When monoclinic ordered SnS$_{1.5}$Se$_{0.5}$ (C2/m) is calculated with rev-vdW-DF2, the mean atomic volume is 24.4 Å³/atom.
When trigonal TiBaAs$_2$O$_8$ (P$\bar{3}$) is calculated with PBEsol, the mean atomic volume is 14.4 Å³/atom.
When LaInO3 (Pnma) is measured, the volume is 13.97 Å³/atom (295 K, diffraction). We ran PBEsol+D3 on cubic lanthanum indium oxide (Pm$\bar{3}$m) and found that its mean atomic volume is 13.8 Å³/atom.
When tetragonal CoHfC$_2$ (P4/nmm) is calculated with MACE-MPA-0 (machine-learned potential), the mean atomic volume is 10.0 Å³/atom.